First-principles data

Al4N3Sc6 (space group C2/m) by DFT (r2SCAN) -> density 3.45 g/cm^3, energy relative to the most stable decomposition products 112 meV/atom, atomisation energy per atom 5.25 eV per atom, total DOS at the Fermi energy 0.42 per eV per atom
Ag2GeHgS4 (101) (space group I-42m) by DFT (r2SCAN) -> surface energy γ 0.32 J m-2
Ru4Ti5 (space group P-3m1) by DFT (r2SCAN) -> incompressibility 208 GPa
C2Mg2N5Ti5 (107) (space group Immm) by DFT (r2SCAN) -> workfunction 3.77 eV
r-boron nitride (space group R3m) by hybrid DFT (HSE06) -> computed minimum vertical gap between the valence and conduction bands 6.11 eV [experiment: BN (hexagonal (h-BN), P63/mmc): smallest direct gap 6.45 eV (film, doped, 300 K, photocurrent excitation spectroscopy)]
KNa7Pt8As8S16 (space group P1), against: InP by G0W0@r²SCAN -> computed E_g (G0W0) 2.75 eV
C3Hf4Pb2 (space group P-6m2) by DFT (r2SCAN) -> density 12.64 g/cm^3, energy relative to the most stable decomposition products 22 meV/atom, atomisation energy per atom 6.80 eV per atom, total DOS at the Fermi energy 0.24 per eV per atom
Co2LaN2Sr (space group P42/nnm) by DFT (r2SCAN) -> net spin moment 0.00 Bohr magnetons per atom
CdIn2GeP4 (space group Pmn21) by r²SCAN+rVV10 -> V/N 23.8 Å³/atom
CsS2Se3Ta3Te (space group Amm2) by DFT (r2SCAN) -> incompressibility 35 GPa
Bi16CrGdGe14Te48 (space group P31m) by r²SCAN+rVV10 -> computed energy gap 0.16 eV
iron monoboride (010) (space group Cmcm), slab: large by DFT (r2SCAN) -> H adsorption energy (r2SCAN) -0.03 eV
C3S (space group P4/ncc) by G0W0@r²SCAN -> computed E_g (G0W0) 6.69 eV
CuGeNi16PSeSn3Te (space group I4mm) by DFT (r2SCAN) -> formation energy -0.22 eV per atom
BaGaO3PSrZn (001) (space group P4/nmm) by r²SCAN+rVV10 -> VBM depth below vacuum (semi-local functional) 1.99 eV, electron affinity (semilocal DFT) 0.74 eV
AgCuSe4SiSr (100) (space group I-4) by r²SCAN+rVV10 -> surface energy γ 0.44 J m-2